First-principles data

At the DFT-PBEsol level, ordered Sr<sub>0.5</sub>Ca<sub>0.5</sub>F<sub>2</sub> (R-3m, no. 166) (remark: without LO-TO splitting) shows a highest optical phonon frequency at Γ of 324 cm^-1.
At the DFT-PBE level, platinum gold cadmium germanide (Pt<sub>2</sub>Au<sub>2</sub>CdGe) (P-6m2, no. 187) shows a mean atomic volume of 17.4 Å^3/atom.
At the DFT-PBEsol level, lead hafnium tin oxide (Pb<sub>2</sub>HfSnO<sub>6</sub>) (P4/mmm, no. 123) shows an electron effective mass of 0.28 m0.
At the DFT (LDA) level, ZrW intermetallic (Cmmm, no. 65) (keeping the ZrTa lattice) shows a DOS within ~0.2 eV of E<sub>F</sub> of 1.319 states/eV per atom and an avg. Fermi velocity v<sub>F</sub> of 4.827 10⁵ m/s.
At the MACE-MPA-0 (machine-learned potential) level, CuCo<sub>2</sub>Ni intermetallic (P4/mmm, no. 123) shows a formation energy per atom of 0.11 eV per atom.
At the DFT-PBEsol level, HfNbTa<sub>2</sub>Mo<sub>4</sub> intermetallic (P4/mmm, no. 123) shows a calculated bandgap energy of 0.00 eV.
At the BLYP level, lanthanum nickel iodide (La<sub>2</sub>Ni<sub>2</sub>I) (P-6m2, no. 187) shows a calculated bandgap energy of 0.00 eV.
According to DFT-PBE, NdMn<sub>4</sub>Bi<sub>12</sub> intermetallic (Im-3, no. 204) has a formation energy per atom of 0.07 eV per atom.
Experimentally, unstrained MoTe2 (P63/mmc) has a volume of 24.96 Å³/atom (diffraction). At the DFT (LDA) level, 1T'-molybdenum(IV) telluride (-1.6% (001) biaxial strain) shows a mean atomic volume of 24.7 Å^3/atom.
According to DFT (LDA), elemental manganese (Mn) (Im-3m, no. 229) has a DOS within ~0.2 eV of E<sub>F</sub> of 2.100 states/eV per atom and an avg. Fermi velocity v<sub>F</sub> of 3.215 10⁵ m/s.
At the DFT (LDA) level, CdI2-type vanadium(IV) telluride (remark: without LO-TO splitting) shows a highest optical phonon frequency at Γ of 297 cm^-1.
In the lab, MgZn2O3 (alloy, P63mc) shows a band gap of 3.99 eV (film, optical transmission). At the DFT-PBEsol level, magnesium zinc oxide (MgZn<sub>2</sub>O<sub>3</sub>) (P3m1, no. 156) shows a calculated bandgap energy of 1.21 eV.
At the DFT-PBE level, a two-dimensional (2D) nanosheet of HfSTe (+2.4% in-plane biaxial strain) shows a frequency of the lowest Γ-point optical mode (negative values denote imaginary frequencies) of 86.37 cm^-1.
Measurements on ZnS (phase not stated) find a band gap of 3.66 eV (300 K). At the AM05 level, zinc monosulfide (ZnS) (P6<sub>3</sub>mc, no. 186) shows a calculated bandgap energy of 2.49 eV.
When Ag (P63/mmc) is measured, the volume is 17.81 Å³/atom (diffraction). At the PBE+D3(BJ) level, hcp Ag (P63/mmc) shows a mean atomic volume of 16.9 Å^3/atom.
According to r²SCAN+D4, ordered Mg<sub>0.5</sub>Hg<sub>0.5</sub>Cl<sub>2</sub> (P-4m2, no. 115) (at 2 GPa) has a calculated E<sub>g</sub> (direct) of 2.796 eV.
According to HSE06@PBE, AsSb<sub>3</sub>Se<sub>2</sub>Te<sub>4</sub> (Pm, no. 6) has a calculated bandgap energy of 0.44 eV.
At the DFT-PBEsol level, LaSb3O8 (Cm) shows a ρ of 6.601 g/cm³, a mean distance to the closest neighbouring atom of 2.026 angstrom, a lattice constant a of 14.66 angstrom, a unit cell dimension b of 3.963 angstrom, a cell length c of 5.476 angstrom and a conventional unit cell angle β of 91.46 deg.
According to DFT-PBE, niobium monophosphide (NbP) (P-6m2, no. 187) has a DOS within ~0.2 eV of E<sub>F</sub> of 0.264 states/eV per atom and an avg. Fermi velocity v<sub>F</sub> of 3.104 10⁵ m/s.
At the DFT-PBE level, HfVO4 (Pc) (on the lattice of HfWO4) shows a DOS within ~0.4 eV of E<sub>F</sub> of 0.300 states/eV per atom, a degree of spin polarisation around E<sub>F</sub> of 99.63 % and a highest spin magnetic moment among all atomic sites of 1.011 Bohr magnetons.
At the DFT (LDA) level, manganese nickel gallium nitride (Mn<sub>2</sub>NiGaN) (P4/mmm, no. 123) shows a DOS within ~0.2 eV of E<sub>F</sub> of 0.587 states/eV per atom, a degree of spin polarisation around E<sub>F</sub> of -6.42 % and a highest spin magnetic moment among all atomic sites of 1.263 Bohr magnetons.
At the DFT-PBE level, strontium titanium tin oxide (Sr<sub>2</sub>TiSnO<sub>6</sub>) (P4/mmm, no. 123) shows a calculated E<sub>g</sub> (direct) of 2.332 eV.
According to DFT-PBE, RuCuAl<sub>2</sub> intermetallic (P4/mmm, no. 123) (-2% (100) biaxial strain) has a cell length c of 5.607 angstrom, a ρ of 6.870 g/cm³, a mean distance to the closest neighbouring atom of 2.575 angstrom, a minimum distance from Al to its nearest neighbors of 2.565 angstrom, a longest Al bond length in the first coordination shell of 3.133 angstrom and an out-of-plane strain ε<sub>⊥</sub> for the (100) orientation of 2.101 %.
According to SevenNet-l3i5 (machine-learned potential), yttrium scandium indium nitride (Y<sub>2</sub>ScInN<sub>4</sub>) (R3m, no. 160) has a bulk modulus B of 175 GPa.
According to r²SCAN+SOC, a two-dimensional (2D) nanosheet of WSSe (+1% in-plane biaxial strain) has a calculated bandgap energy of 1.41 eV.
At the DFT-PBE level, ordered Ta<sub>0.5</sub>Nb<sub>0.5</sub>W (Pm, no. 6) shows a mean atomic volume of 17.1 Å^3/atom.
According to PBE+D3(BJ), GeAsSbSe<sub>4</sub> (R3m, no. 160) has a formation energy per atom of -0.06 eV per atom.
At the DFT (r2SCAN) level, Ge<sub>2</sub>ZrHfO<sub>6</sub> (Pmm2, no. 25) shows a ρ of 6.152 g/cm³, a mean distance to the closest neighbouring atom of 2.045 angstrom, a lattice constant a of 4.015 angstrom, a unit cell dimension b of 8.035 angstrom, a cell length c of 4.275 angstrom and an avg. NN distance at the Hf site (5 neighbors) of 2.027 angstrom.
At the DFT-PBE level, ordered Sn<sub>0.5</sub>Si<sub>0.5</sub>C (P-4m2, no. 115) (+2.4% (001) biaxial strain) shows a lattice constant a of 3.407 angstrom, a cell length c of 4.669 angstrom, a ρ of 5.235 g/cm³, a mean distance to the closest neighbouring atom of 2.017 angstrom, a minimum distance from Si to its nearest neighbors of 1.964 angstrom and a longest Si bond length in the first coordination shell of 1.964 angstrom.
At the hybrid DFT (HSE06) level, MnGaTe2I (P2/m) shows a calculated bandgap energy of 0.41 eV.
At the DFT (r2SCAN) level, PtMoSe3Te (P3m1) (remark: doubtful: it includes the strain energy of another functional's geometry) shows a formation energy per atom of -0.20 eV per atom.
According to DFT (LDA), indium gallium nitride (In<sub>5</sub>GaN<sub>6</sub>) (P31m, no. 157) has a lattice constant a of 5.972 angstrom, a cell length c of 5.576 angstrom, a ρ of 7.017 g/cm³, a mean distance to the closest neighbouring atom of 2.050 angstrom, a minimum distance from In to its nearest neighbors of 2.118 angstrom and a longest In bond length in the first coordination shell of 2.162 angstrom.